compound	symmetry	system	functional	volume [Å³/atom]	experimental value
C22F14	C2/m	at 2 GPa	rVV10	11.1	C22F14 (C2/m) at ambient pressure: volume 12.50 Å³/atom (diffraction)